Simulation summary

- lonsdaleite (C) (P6₃/mmc), (101̄0)-oriented surface, slab thickness 8.7 Å, H-passivated: revPBE conduction band minimum below the vacuum level 0.86 eV
- yttrium lutetium chloride (YLuCl₆) (C2), freestanding sheet, 4-layer-thick film: HSE06@PBE conduction band minimum below the vacuum level 2.83 eV
- Zr₄S₄TeSe₃, freestanding sheet: r2SCAN conduction band minimum below the vacuum level 5.25 eV
- GeSe2 (I-42d), (110) surface, 6.4 Å film: LDA conduction band minimum below the vacuum level 4.50 eV
- zinc-blende SiGe (110) surface (F4̄3m), slab thickness 5.9 Å, H-passivated: HSE06@PBE conduction band minimum below the vacuum level 2.90 eV
- trigonal Te (P3121), (0001) surface, 6.0 Å film: HSE06 conduction band minimum below the vacuum level 5.22 eV [experiment: Te (P3121): electron affinity = 4.6 eV]
- AlB₂P₃ (112̄0) surface (P3m1), d_slab = 8.5 Å: HSEsol conduction band minimum below the vacuum level 4.56 eV
- Al₃P₂As (100) surface (Imm2), d_slab = 7.8 Å: PBE+D3(BJ) conduction band minimum below the vacuum level 4.35 eV
- CaCl2-type CaBr₂ (001) surface, d_slab = 8.6 Å: PBE+D3(BJ) conduction band minimum below the vacuum level 2.25 eV
- TiO2 (P6222), (10-11) surface, 7.8 Å film: PBEsol conduction band minimum below the vacuum level 4.45 eV [experiment: TiO2 (phase not stated): electron affinity = 3.9 eV]
- molybdenum telluride (MoTe₂), freestanding sheet: PBEsol conduction band minimum below the vacuum level 3.74 eV
- orthorhombic GeS (Pnma), sheet, 1 layer: LDA conduction band minimum below the vacuum level 3.64 eV [experiment: GeS (Pnma): electron affinity = 4.11 eV (photoemission ionisation energy minus band gap)]
- AgCuAs₂Te₂ (100) surface (Pmn2₁), d_slab = 4.4 Å: PBE conduction band minimum below the vacuum level 4.72 eV
- BiSbSTe2 (R3m), sheet, 3 layers: PBEsol+D3(BJ) (remark: doubtful) conduction band minimum below the vacuum level 4.44 eV
- LaSO (Cmce), (110) surface, 10.9 Å film: PBEsol+D3(BJ) conduction band minimum below the vacuum level 1.70 eV
- Pb₄S₂SeTe (112̄0) surface (R3m), d_slab = 6.6 Å: BLYP conduction band minimum below the vacuum level 3.51 eV
- In4TeSe2S (Pm), sheet, 1 layer: PBEsol+D3(BJ) (remark: doubtful) conduction band minimum below the vacuum level 4.28 eV
- magnesium zinc selenide (MgZnSe₂) (R3̄m), (101̄0)-oriented surface, d_slab = 6.6 Å: revPBE+D3(BJ) conduction band minimum below the vacuum level 4.39 eV
- indium iodide (InI), thin (010)-oriented layer, around 12 angstroms thick, outermost indium swapped out for thallium: r2SCAN conduction band minimum below the vacuum level 2.64 eV
- Mg2Cl3Br (P-6m2), (11-20) surface, 8.6 Å film: PBEsol conduction band minimum below the vacuum level 3.53 eV
- Na2PdAs2 (Cmcm), (100) surface, 6.0 Å film: PBEsol conduction band minimum below the vacuum level 2.22 eV
- BiOBr, freestanding sheet: LDA conduction band minimum below the vacuum level 5.22 eV
- indium aluminum arsenide (In₄AlAs₅) (I4̄m2), (100)-oriented surface, d_slab = 6.4 Å: PBEsol conduction band minimum below the vacuum level 4.70 eV
- In₃GaTe₂Se₂ (100) surface (C2), d_slab = 12.2 Å: PBEsol conduction band minimum below the vacuum level 4.62 eV